| crystal | symmetry | case | functional | remark | result | experiment |
|---|---|---|---|---|---|---|
| HfZrSiO6 | P1, triclinic | - | DFT-PBEsol | - | formation energy from the elements -3.13 eV atom⁻¹ | - |
| half-Heusler ScNiSb (110) surface | - | film thickness 19.2 Å | PBE0 | - | calculated band gap 1.03 eV | bulk ScNiSb (F-43m): band gap 0.38 eV (Arrhenius fit of resistivity) |
| NaFeAs | P4/nmm, tetragonal | neutral Na antisite on the As site (NaAs), 24 atoms per supercell, pure elements as reference | MACE-MPA-0 (machine-learned potential) | - | E_f 3.42 eV | - |
| BeMgO2 | P3m1 | (11-20) surface, 7.6 Å film | DFT-PBE | - | average nearest-neighbor distance ⟨d_NN⟩ 1.681 Å; vertical distance between the film's topmost and bottommost nuclei 6.322 Å; separation of the closest pair of atoms 1.543 Å | - |
| In3AlGaAs5 | Cm, monoclinic | - | PET-OMAD-S+D3(BJ) (machine-learned potential) | - | formation energy from the elements -0.19 eV atom⁻¹ | - |
| β-GaS | P63/mmc | Cd substituting for Ga, 25% Cd | PBE+D3(BJ) | - | lattice parameter a 3.690 Å; length of lattice vector c 15.22 Å | - |
| CrFeTe2 (010) surface | Imm2, orthorhombic | film thickness 5.7 Å | AM05 | - | density of electronic states g(E) within roughly 0.2 eV on either side of the Fermi level 0.706 states/eV per atom; spin polarization around the Fermi energy 4.37 %; largest local spin magnetic moment μ_spin 4.214 μ_B | - |
| YAlO3 | Imma, orthorhombic | - | DFT-PBE | - | lattice parameter a 5.249 Å; lattice parameter b 7.501 Å; length of lattice vector c 5.278 Å | - |
| NbCoSn | I-4m2, tetragonal | neutral vacancy on the Co sublattice (VCo), -1.5% biaxial strain in the (001) plane, 24-atom supercell | DFT-PBE | doubtful | net spin magnetization integrated over the cell 0.452 μ_B; largest local spin magnetic moment μ_spin 0.093 μ_B | - |
| MgCdSnGeO6 | R3, rhombohedral | - | MACE-MPA-0 (machine-learned potential) | - | formation energy from the elements -1.85 eV atom⁻¹ | - |
| Cd2MoWO8 | P2 | neutral O vacancy (site 1 of 4), 24-atom cell, from the pure elements | DFT-PBEsol | - | E_f 3.98 eV | - |
| SnGeSi2O8 | C2, monoclinic | neutral O self-interstitial (O_i), 24 atoms per supercell, pure elements as reference | DFT-r2SCAN | doubtful: it includes the strain energy of another functional's geometry | E_f 1.68 eV | - |